Calculated properties

fluorite-type SrCl$_2$ by vdW-DF-cx => cell volume per atom 27.8 Å^3/atom; vs lab value: volume = 28.30 Å³/atom (diffraction)
perovskite KNiF$_3$ (Pm$\bar{3}$m, No. 221) by BLYP => cell volume per atom 13.8 Å^3/atom
rhombohedral TiF3 (R-3c) by r2SCAN+U => cell volume per atom 13.8 Å^3/atom; vs lab value: volume = 14.53 Å³/atom (diffraction)
LiBa$_4$Ga$_5$Se$_{12}$ (P$\bar{4}$2$_1$c, No. 114) by DFT-PBE => cell volume per atom 28.7 Å^3/atom; vs lab value: volume = 27.35 Å³/atom (93 K, diffraction)